CoAgSn8 [C222] by SevenNet-l3i5 (machine-learned potential) => bulk modulus K 47 GPa
rhombohedral H1 Ni2 [R3̄m, rhombohedral], ferromagnetic by DFT-LDA => theoretical E_gap 0.00 eV
rutile niobium dioxide [P4₂/mnm, tetragonal] by MACE-MPA-0 (machine-learned potential) => C44 69.64 GPa, Poisson's ratio (Voigt–Reuss–Hill average) 0.357, aggregate compressional wave velocity VP 7.601 km s⁻¹, polycrystalline transverse sound velocity 3.582 km s⁻¹, Debye temperature (elastic) 521.0 K [observed: NbO2 (tetragonal, I41/a): Poisson's ratio = 0.318 (298 K, Hill average from single-crystal constants, ultrasonic pulse), longitudinal speed of sound = 7.832 km/s (296 K, Hill average from single-crystal constants, ultrasonic pulse), transverse speed of sound = 4.041 km/s (296 K, Hill average from single-crystal constants, ultrasonic pulse), Debye temperature = 594.8 K (296 K, from elastic constants, Hill average of measured single-crystal constants)]
Ge3Si3N8 [Pm] by r²SCAN => unit-cell parameter a 7.810 angstrom, b-axis length 2.993 angstrom, c lattice constant 7.839 angstrom, density 4.328 g/cm³, mean NN distance 1.765 angstrom, conventional unit-cell parameter β 119.9 °
NiAs-type SnCu by GGA-PBE => V/N 19.4 Å^3/atom [observed: volume = 19.33 Å³/atom (diffraction)]
monoclinic Hf5 N6 Sn1 [C2/m, monoclinic], +2.4% biaxial strain parallel to (010) by vdW-DF-cx => theoretical E_gap 0.00 eV
tetragonal C1 Ca2 La1 P1 [P4mm, tetragonal] by LAK => V/N 26.2 Å^3/atom
orthorhombic Al1 B3 P4 [Imm2, orthorhombic] by PBE+D3(BJ) => V/N 16.8 Å^3/atom
trigonal As2 Be2 Mg1 [P3̄m1, trigonal] by PBEsol+D3 => GH 41.68 GPa, Hill-averaged Young's modulus 104.1 GPa, C11 146.6 GPa, C12 40.12 GPa, C13 24.14 GPa
monoclinic B4 Co1 Fe3 [Pm, monoclinic] by SevenNet-l3i5 (machine-learned potential) => GH 95.95 GPa, Hill-averaged Young's modulus 254.8 GPa
cubic Co1 Fe1 Ni2 [Fm3̄m, cubic] by GGA-PBE => density of electronic states g(E) within roughly 0.2 eV on either side of the Fermi level 1.715 states/eV per atom, mean carrier speed at the Fermi energy 1.991 10⁵ m/s, spin polarization near the Fermi level -81.56 %, max. atomic spin moment ms 2.725 μB
ZrMoN2 [P-3m1] by GGA-PBEsol => bulk modulus K 304 GPa